First-principles data

In experiments on Pb3La (Pm-3m), the volume is 29.52 Å³/atom (diffraction). With r2SCAN, we obtain for L12 Pb3La a volume of 30.3 Å³ per atom.
With r2SCAN with spin–orbit coupling, we obtain for free holes in NbAu3Te4 [P-43m] (remark: The undoped crystal's own electrons and holes change the coefficient by 10 μV/K or more up to 10¹⁸ per cm³ at 900 K, and the second set's often at heavier doping and lower temperature too. Those values hang on the gap, and on giving electrons and holes the same relaxation time. r2SCAN usually makes a gap too narrow. HSE06 gives these bands a gap of 1.46 eV) a Seebeck coefficient at 300 K (doping 1e+18 per cm³) of 410 μV/K, a Seebeck coefficient at 300 K (doping 1e+19 per cm³) of 220 μV/K, a Seebeck coefficient at 300 K (doping 1e+20 per cm³) of 83 μV/K and a Seebeck coefficient at 300 K (doping 1e+21 per cm³) of 53 μV/K.
With r2SCAN, we obtain for NbCaO3 [Pnma] a mean linear thermal expansion (100 K) of 3.6 ppm/K, a mean linear thermal expansion (200 K) of 6.8 ppm/K, a mean linear thermal expansion (300 K) of 8.3 ppm/K, a mean linear thermal expansion (400 K) of 9.0 ppm/K, a mean linear thermal expansion (500 K) of 9.4 ppm/K and a mean linear thermal expansion (700 K) of 9.8 ppm/K.
With r2SCAN, we obtain for LiH2AsO4 [Pna2_1] a largest longitudinal e of 0.47 C/m², a largest longitudinal d of 9.1 pC/N, a largest shear d of 13.1 pC/N, a size of hydrostatic d of 5.9 pC/N, a largest longitudinal g of 181 mV m/N and a largest thickness coupling k2 of 6.9 %.
With r2SCAN+rVV10, we obtain for BaSi2S5 [Fd-3m] a nearest neighbours (Si–S) of 2.06 Å and a nearest neighbours (Ba–S) of 3.21 Å.
Calculations on In8As7P [F-43m] with r2SCAN+rVV10 yield a mean on site force constant (In) of 132 N/m, a mean on site force constant (As) of 154 N/m and a mean on site force constant (P) of 151 N/m.
Calculations on half-Heusler IrZrSb with r2SCAN yield a mean longitudinal polar phonon of 27 meV.
Calculations on free holes in SnSrTe2 [P4/mmm] with r2SCAN with spin–orbit coupling (remark: The undoped crystal's own electrons and holes change the coefficient by 10 μV/K or more up to 10¹⁸ per cm³ at 600 K and up to 10¹⁹ at 900 K, and the second set's often at heavier doping and lower temperature too. Those values hang on the gap, and on giving electrons and holes the same relaxation time. r2SCAN usually makes a gap too narrow. HSE06 gives these bands a gap of 0.50 eV) yield a highest power factor over relaxation time (300 K) of 14 ×10¹⁰ W/(m K² s), a highest power factor over relaxation time (600 K) of 44 ×10¹⁰ W/(m K² s) and a highest power factor over relaxation time (900 K) of 88 ×10¹⁰ W/(m K² s).
With r2SCAN, we obtain for ZnSnF6 [R-3] (at 300 K) a frequency below which heat is carried in 100 nm grains (50%) of 67 cm-1 and a frequency below which heat is carried in 100 nm grains (90%) of 163 cm-1.
Calculations on AsP2O7 [P1] with r2SCAN (remark: signs depend on the cell's orientation) yield an ions' part of the Pockels coefficient (r11) of 6.82 pm/V, an ions' part of the Pockels coefficient (r31) of 5.74 pm/V, an ions' part of the Pockels coefficient (r53) of 2.77 pm/V, an ions' part of the Pockels coefficient (r21) of 3.89 pm/V, an ions' part of the Pockels coefficient (r43) of 2.95 pm/V and an ions' part of the Pockels coefficient (r33) of 3.54 pm/V.
Calculations on gamma-AlTi [P4/mmm] with r2SCAN yield a vibrational free energy (50 K) of 46 meV/atom, a vibrational free energy (100 K) of 44 meV/atom, a vibrational free energy (200 K) of 34 meV/atom, a vibrational free energy (298 K) of 14 meV/atom, a vibrational free energy (600 K) of -87 meV/atom and a vibrational free energy (1000 K) of -280 meV/atom.
With r2SCAN, we obtain for InAgY2 [Fm-3m] a highest phonon energy of 21 meV.